Simulation summary

Formula	Symmetry	Case	experiment	Functional	Remark	Result
monoclinic Ba6Co2NiGe3	Cm, monoclinic	-	-	DFT (r2SCAN)	-	density of states N(E) averaged over approximately EF ± 0.4 eV 0.612 states/eV per atom; spin polarisation in the vicinity of the Fermi level -10.58 %; largest atomic spin magnetic moment 1.743 μ_B
CdZn3Se2Te2	Cm	+3.6% biaxial strain in the (001) plane	-	Stillinger-Weber (force field)	-	elastic strain energy 20.93 meV/atom; mean in-plane normal stress in the tension-positive convention 3.369 GPa
Ga2Te2BrI	Cm	-	-	optPBE-vdW	-	volume per atom 36.0 A^3/atom
alpha-As2Te3	C2/m	+2% biaxial strain in the (001) plane	-	r2SCAN+D3(BJ)	-	lowest optical phonon frequency at Γ (imaginary shown as negative) 39.02 cm^-1
rhombohedral BaPdNiAl	R3m, rhombohedral	-	-	DFT (r2SCAN)	-	enthalpy of formation -0.50 eV atom⁻¹
tetragonal Pt2CuAl	I4/mmm, tetragonal	-	-	LAK	-	density of states N(E) averaged over approximately EF ± 0.2 eV 0.225 states/eV per atom; mean magnitude of the group velocity on the Fermi surface 10.19 10⁵ m/s
tetragonal MgScTi	I4mm, tetragonal	-	-	DFT (r2SCAN)	-	density of states N(E) averaged over approximately EF ± 0.2 eV 0.651 states/eV per atom; mean magnitude of the group velocity on the Fermi surface 2.925 10⁵ m/s; direction-averaged ωp 2.916 eV; ab-plane unscreened plasma frequency 3.335 eV; ħω_p,c 1.806 eV; product of resistivity and electron mean free path, averaged over directions 22.16 10⁻¹⁶ Ω m²
triclinic ordered Zn1.5Cd0.5InPN4	P1, triclinic	-	-	HISS	-	theoretical bandgap energy 3.16 eV
monoclinic GaClBrI	P2_1/m, monoclinic	-	-	HLE16	-	theoretical bandgap energy 3.63 eV
monoclinic PdTe5	P2/m, monoclinic	+3.6% shear, axes [100] and [010]	-	DFT (r2SCAN)	-	theoretical bandgap energy 0.00 eV
BaSnO3	C2/m	-	-	DFT (r2SCAN)	doubtful: it includes the strain energy of another functional's geometry	enthalpy of formation -2.26 eV atom⁻¹
orthorhombic TiCrRu5Ir	Amm2, orthorhombic	-	-	PET-OMat-S (machine-learned potential)	-	lowest optical phonon frequency at Γ (imaginary shown as negative) 100.0 cm^-1
tetragonal ordered Sr0.5Ca0.5RuSi0.25Ge0.75	I4mm, tetragonal	-	-	PET-OMAD-S (machine-learned potential)	-	enthalpy of formation -0.55 eV atom⁻¹
CaYCuGa	F-43m	-	-	WC	-	lowest optical phonon frequency at Γ (imaginary shown as negative) 76.72 cm^-1
trigonal InAl2As2Bi	P3m1, trigonal	-	-	PBEsol+D3	without LO-TO splitting	highest Γ-point phonon frequency 361 cm^-1
monoclinic MgFe2O3	C2/m, monoclinic	-	-	hybrid DFT (HSE06)	not the ground state; doubtful	volume per atom 9.8 A^3/atom
Ba2SrMg	F-43m	-	-	LAK	-	volume per atom 48.3 A^3/atom
trigonal TiSi2C3	P3m1, trigonal	-	-	hybrid DFT (HSE06)	-	theoretical bandgap energy 1.96 eV
tetragonal B5N4P	I-4, tetragonal	uniaxially strained by +2.4% along [001], zero transverse strain	-	hybrid DFT (HSE06)	-	theoretical bandgap energy 4.17 eV
Li2AgCl3	Immm	-	-	hybrid DFT (HSE06)	doubtful: two programs disagree under PBEsol	c 12.36 Å
Pb5ZnSe6	C2/m	-	-	hybrid DFT (HSE06)	-	enthalpy of formation -0.57 eV atom⁻¹
tetragonal Ag2HgGeTe4	I-4, tetragonal	+0.75% (001) biaxial strain	-	SG4	-	elastic strain energy 0.345 meV/atom; mean in-plane normal stress in the tension-positive convention 0.272 GPa
tetragonal Y3Pt2Ga	P4/mmm, tetragonal	-	-	PET-OMat-S (machine-learned potential)	without LO-TO splitting	highest Γ-point phonon frequency 183 cm^-1
triclinic Ca3At2I4	P-1, triclinic	-	-	DFT (LDA)	doubtful	conduction-band effective mass 0.61 m0
cubic ZrNbW4	F-43m, cubic	-	-	DFT (PBEsol)	-	electrical resistivity at 300 K 15.3 micro-ohm cm
Ga2Sb	P63/mmc	-	-	DFT (r2SCAN)	-	crystal density 6.594 g/cc; average distance from each atom to its closest neighbor 2.937 Å; a-axis lattice constant 4.994 Å; c 6.090 Å; average nearest-neighbor distance around Ga (CN = 11) 3.170 Å
trigonal GaAl5N5P	P3m1, trigonal	+2% (0001) biaxial strain	-	MGGAC	-	density of states N(E) averaged over approximately EF ± 0.4 eV 0.027 states/eV per atom
cubic Ba2IrZnO6	Fm-3m, cubic	+1% (001) biaxial strain	-	PBEsol+SOC	not the ground state	magnetic moment 0.17 μ_B/atom
Pb2TeCl2	R-3m	-	-	vdW-DF3-opt2	-	directionally averaged hole effective mass (harmonic mean) 1.050 m0; GH 11.55 GPa; Hill-averaged Young's modulus 29.76 GPa; c11 52.13 GPa; c12 16.92 GPa
orthorhombic Ca2Fe4B4ON	Cmmm, orthorhombic	-	-	hybrid DFT (HSE06)	-	density of states N(E) averaged over approximately EF ± 0.4 eV 0.256 states/eV per atom; spin polarisation in the vicinity of the Fermi level -26.98 %; largest atomic spin magnetic moment 2.583 μ_B
tetragonal ordered Mg0.5Zn0.5O	P-4m2, tetragonal	-1% (001) biaxial strain	Mg0.5Zn0.5O (alloy, P63mc): band gap 4.5 eV (film)	hybrid DFT (HSE06)	-	theoretical min. direct gap 3.433 eV
monoclinic ordered In0.75Al0.25Bi	Pm, monoclinic	lattice fixed to that of In3AlSb4	-	hybrid DFT (HSE06)	-	theoretical bandgap energy 0.00 eV